First-principles data

According to MACE-MPA-0 (machine-learned potential), W3Mo2Ru3 (Pm, #6) (P = 20 GPa) has a volume of 14.3 Å3/atom.
At the rev-vdW-DF2 level, NbSn2S6 (C2/m, #12) (uniaxially strained by -1.5% along [001]) shows a volume of 22.0 Å3/atom.
At the PBEsol level, SnGePb6 (Pmm2, #25) (P = 1.5 GPa) shows a volume of 36.4 Å3/atom.
At the HSE06 level, Ti2GaC (R3m, #160) (uniaxially strained by -1% along [1-100]) shows a volume of 13.4 Å3/atom.
According to SevenNet-0+D3(BJ) (machine-learned potential), C4H4TlI3N2 (P-1) has a volume of 18.9 Å3/atom.
At the GFN1-xTB (tight binding) level, Ge8SiC7 (P3m1, #156) (remark: doubtful: it relaxed to a cell whose proportions differ from the given one's by over 8%) shows a volume of 14.3 Å3/atom.
At the HISS level, AuZn (P21/m) shows a volume of 15.8 Å3/atom. As measured, AuZn (Pm-3m) has a volume of 15.48 Å³/atom (diffraction).
At the MACE-MPA-0 (machine-learned potential) level, LaTi7O12 (Im-3, #204) shows a volume of 11.1 Å3/atom.
According to r2SCAN, triclinic CaGe2O5 has a volume of 11.4 Å3/atom. As measured, it has a volume of 11.35 Å³/atom (diffraction).
At the HSE06 level, Cu2GaAlS4 (I-4, #82) (uniaxially strained by -3% along [110]) shows a volume of 18.5 Å3/atom.
At the r2SCAN level, Mg2Co2Pb (P4/mbm, #127) (remark: doubtful) shows a volume of 17.9 Å3/atom.
At the r2SCAN level, TiPt5P (P4/mmm, #123) ((001) biaxial strain, ε = +1%) shows a volume of 15.4 Å3/atom.